1. UNiC2 (P4/nmm): r2SCAN (remark: doubtful) volume 11.2 A^3/atom
2. ZnAlPSe (R3m): MACE-MPA-0 (machine-learned potential) bulk modulus B_0 75 GPa
3. rhombohedral Zr₃HfS₆Se₂ (R3̄m, No. 166): r2SCANh calculated electronic band gap 1.02 eV
4. kesterite Cu2ZnSnSe4 (I-4): optB86b-vdW calculated electronic band gap 0.00 eV [observed: band gap = 1.0 eV]
5. rhombohedral GeHfO₃ (R3m, No. 160): MACE-MPA-0 (machine-learned potential) (remark: without LO-TO splitting) highest phonon wavenumber at q = 0 (without LO–TO splitting) 584 cm-1
6. Ca4Pd3Zn (Pmm2): AM05 average DOS within approximately ±0.2 eV of the Fermi level 0.482 states/eV per atom
7. monoclinic rubidium telluride (RbTe₃) (C2/m, No. 12): AM05 (remark: doubtful: it includes the strain energy of another functional's geometry) E_f -0.40 eV atom⁻¹
8. tetragonal intermetallic Hf₄WMn₅ (P4/mmm, No. 123): optPBE-vdW net magnetic moment μ 0.00 μ_B/atom
9. cubic intermetallic PdPt₃Al₈ (Pm3̄m, No. 221): PBEsol (remark: doubtful) refractive index at 589 nm 0.544, refractive index at 193 nm 1.175
10. IrNiCu2 (C2/m): r2SCAN E_f 0.06 eV atom⁻¹
11. C26H16Se2 (P2/c): HSE06+D3(BJ) (remark: doubtful: it includes the strain energy of another functional's geometry) E_f 0.05 eV atom⁻¹
12. Cu4AlGa2BS8 (C2), -1.5% biaxial strain in the (001) plane, other dimensions held: HSE06 calculated minimum direct band gap 2.926 eV
13. trigonal rubidium lithium rhodium fluoride (RbLiRhF₆) (P312, No. 149): SevenNet-0 (machine-learned potential) (remark: without LO-TO splitting) highest phonon wavenumber at q = 0 (without LO–TO splitting) 556 cm-1
14. monoclinic As₂SeSBr₂ (Pm, No. 6): rVV10 (remark: without LO-TO splitting) highest phonon wavenumber at q = 0 (without LO–TO splitting) 290 cm-1
15. Zr3NbTi2Ge4 (Amm2): r2SCAN spectral reflectance at 589 nm 49.32 %, refractive index at 589 nm 3.468, k at 589 nm 2.722, refractive index at 193 nm 2.163, k at 193 nm 2.574
16. tetragonal intermetallic FePt₆Ni (P4/mmm, No. 123): WC (remark: doubtful) spin polarization P close to the Fermi level -23.63 %
17. monoclinic intermetallic Pt₂NiAgCo₈ (P2/m, No. 10): PBEsol+DMFT largest lasting magnetic moment of any d shell in the paramagnetic regime 1.178 μ_B, maximum instantaneous local moment of a d shell 1.735 μ_B, m*/m_band 2.799
18. rhombohedral lithium silver fluoride (Li₃AgF₆) (R3, No. 146): r2SCAN (remark: doubtful: a missing or small moment may come from starting with too little spin, or none) E_f -2.33 eV atom⁻¹
19. C12H4Br4O2 (P21/c), at 2 GPa: PET-OMAD-S+D3(BJ) (machine-learned potential) volume 12.3 A^3/atom [observed: C12H4Br4O2 (P21/c) at ambient pressure: volume = 14.55 Å³/atom (100 K, diffraction)]
20. rhombohedral Zn₂Cd₂S₃Se (R3m, No. 160): MS1 calculated minimum direct band gap 1.598 eV
21. hexaiodobenzene (C₆I₆), -2.25% (001) biaxial strain, out-of-plane dimension fixed: LDA hole eff. mass (directional harmonic avg.) 1.472 m₀
22. rhombohedral vanadium hafnium niobium sulfide (VHfNbS₆) (R3, No. 146): LDA net magnetic moment μ 0.15 μ_B/atom
23. monoclinic silver gold gallium fluoride (Ag₂AuGaF₆) (C2/m, No. 12): HSE06 calculated electronic band gap 2.58 eV
24. monoclinic calcium magnesium oxide (CaMgO₄) (P2₁/c, No. 14): PBEsol volume 11.0 A^3/atom
25. rhombohedral intermetallic La₄Ga₃ (R3̄, No. 148): PBEsol bulk modulus B_0 49 GPa
26. orthorhombic AuC₂N₃ (Cmcm, No. 63): LDA hole eff. mass (directional harmonic avg.) 0.496 m₀
27. triclinic YBrClI (P1̄, No. 2), uniaxial [010] strain of -1%: rVV10 volume 30.5 A^3/atom
28. monoclinic strontium cobalt nickel phosphide (SrCoNiP₂) (C2, No. 5): MACE-MPA-0 (machine-learned potential) volume 17.0 A^3/atom
29. hexagonal iron indium gallium nitride (Fe₄InGaN₂) (P6̄m2, No. 187): PBEsol average DOS within approximately ±0.2 eV of the Fermi level 0.586 states/eV per atom, spin polarization P close to the Fermi level -19.97 %, G_Hill 85.02 GPa, modulus of elasticity (Hill average) 222.0 GPa, C11 327.1 GPa, C12 145.2 GPa
30. rhombohedral magnesium chromium tantalum oxide (MgCr₂TaO₆) (R3, No. 146): HSE06 calculated electronic band gap 1.10 eV
31. monoclinic intermetallic WCo₄Rh₄ (Cm, No. 8): HSE12 calculated electronic band gap 0.00 eV
32. orthorhombic Pb₂GeHgTe₄ (Cmmm, No. 65): r2SCAN volume 31.5 A^3/atom